Simulation summary

crystal, space group, system, functional, remark, result, expt.
SnGe5Te6, Pm, -, PET-MAD-S 1.6 (machine-learned potential), -, cell volume per atom 29 Å³ per atom, -
RuNiSi2, P21, +1% uniaxial strain along [010], GGA-PBEsol, -, strain-induced change in total energy 0.785 meV/atom; axial stress under uniaxial loading (tensile positive) 2.190 GPa, -
CdCoSb2S2, Pm, -, PET-OMat-S (machine-learned potential), without LO-TO splitting, maximum zone-center phonon frequency (no LO-TO splitting) 280 cm^-1, -
LiLa2ZnTl2, P-6m2, -, WC, -, calculated Eg 0.0 eV, -
Al3Co3TaTi, Pmm2, -, GGA-PBEsol, -, length of lattice vector a 3.617 angstrom; b-axis lattice constant 3.796 angstrom; c-axis length 7.719 angstrom; D_calc 7.624 g/cm³; mean nearest-neighbor separation 2.560 angstrom; d_min(Ta–first shell) 2.632 angstrom, -
Ti2CN, R-3m, -, GGA-PBEsol, -, cell volume per atom 10 Å³ per atom, -
Ba2FeSnO6, P4/mmm, -, GGA-PBE, -, cell volume per atom 14 Å³ per atom, -
Ga2AlAs3, P3m1, -, PET-MAD-S 1.6 (machine-learned potential), -, lowest zone-centre optic mode frequency (negative when imaginary) 59.32 cm^-1, -
PtNiSi, P3m1, -, vdW-DF-C09, -, calculated Eg 0.0 eV, "PtNiSi (P-62m): band gap 0 eV (metallic, no gap)"
ZnAl2Se4, I-4, -3% uniaxial strain along [001], PET-OMat-S (machine-learned potential), -, strain-induced change in total energy 2.862 meV/atom; axial stress under uniaxial loading (tensile positive) -1.165 GPa, -
ZnMgO2, R3m, +1.6% isotropic strain within the (0001) plane, GW (G0W0@PBE), -, calculated Eg (direct) 3.282 eV, "ZnMgO2 (alloy, P63mc): band gap 4.5 eV (film)"
β-Ge3N4, P63/m, -, HSE06@PBE, -, calculated Eg 3.6 eV, -
AuPSSe, R3m, at 3 GPa, GGA-PBE, -, calculated Eg 0.0 eV, -
HgY, Pm-3m, same cell size and shape as YZn, GGA-PBEsol, -, elastic-constant Debye temperature TD 207.4 K, -
Bi3Sb5, R3m, -, GGA-PBEsol, -, shear modulus (VRH average) 26.03 GPa; Hill-averaged Young's modulus 65.26 GPa; elastic stiffness c11 93.56 GPa; elastic stiffness c12 29.23 GPa; elastic stiffness c13 28.55 GPa; elastic stiffness c33 52.90 GPa, -
Bi2YGd, R-3m, same cell size and shape as GdYSb2, r²SCAN, -, net magnetic moment μ 1.8 Bohr magnetons per atom, -